Experiment gives SiS2 (Ibam) a volume of 24.96 Å³/atom (diffraction).
Task: estimate the hybrid DFT (HSE06) result for orthorhombic SiS2 (space group Ibam).
Answer: volume 31.8 Å³ per atom